Task: estimate the DFT-PBE result for FePt2Ni (P4/mmm) (+1% biaxial strain in the (110) plane).
Answer: theoretical Eg 0.0 eV

Q: What does MACE-MPA-0 (machine-learned potential) give for La3GdPt4Bi4 (P-43m) (+1.5% uniaxial strain along [001])?
A: The V/N is 28 Å³/atom.

Task: estimate the PET-OMAD-S (machine-learned potential) result for Al5P4As (I-4).
Answer: V/N 21 Å³/atom

Q: What does DFT-PBE give for NiSm2C4 (No. 72)?
A: The V/N is 14 Å³/atom.

As measured, unstrained MgO (Fm-3m) has a bulk modulus of 163.1 GPa (experimental value quoted from Sinogeikin and Bass).
Task: estimate the PET-OMAD-S (machine-learned potential) result for wurtzite magnesia (No. 186) (at the lattice parameters of ZnO).
Answer: bulk modulus K 123 GPa

Q: What does DFT-PBEsol give for NiTiHfSi2 (No. 119)?
A: The heat of formation is -0.6 eV/atom.

Task: estimate the DFT-PBE result for Rb2MgCaF6 (No. 225) ([001] axis strained uniaxially by -0.5%).
Answer: theoretical direct band gap 6.784 eV

In the lab, unstrained Fe0.6Ni0.4 (alloy, Fm-3m) shows an ordered moment of 2.44 μB (polycrystal, for Fe, 298 K, disordered, neutron scattering).
Task: estimate the DFT-PBEsol result for Ni2Fe3 (No. 12) (biaxial ε∥ = +1.2%, (100) plane).
Answer: largest local spin magnetic moment μ_spin 2.518 μB and mean biaxial stress (tension positive) 1.410 GPa

Task: estimate the DFT-PBE result for NiCoSi (No. 216).
Answer: V/N 13 Å³/atom

Measurements on BN (P63/mmc) find a = 2.51, c = 6.7 Å (hexagonal (B12)) and a density of 2.25 g/cm³ (graphite-like, crystal specific gravity).
Q: What does rev-vdW-DF2 give for hexagonal boron nitride?
A: The a-axis lattice constant is 2.510 angstrom, the c-axis lattice parameter is 6.548 angstrom, the calculated density is 2.307 g/cm³ and the mean nearest-neighbour (NN) spacing is 1.449 angstrom.

Q: What does DFT-PBE give for VWHf2O8 (No. 12) (biaxial ε∥ = -2%, (001) plane)?
A: The a-axis lattice constant is 9.413 angstrom, the b is 6.143 angstrom, the c-axis lattice parameter is 4.919 angstrom, the calculated density is 8.404 g/cm³, the mean nearest-neighbour (NN) spacing is 1.997 angstrom and the d_min(W–first shell) is 1.950 angstrom.

Task: estimate the MACE-MPA-0 (machine-learned potential) result for Al2NiCo (No. 10) (biaxial ε∥ = +0.75%, (010) plane).
Answer: total energy per atom referenced to zero strain 1.187 meV per atom and mean biaxial stress (tension positive) 2.043 GPa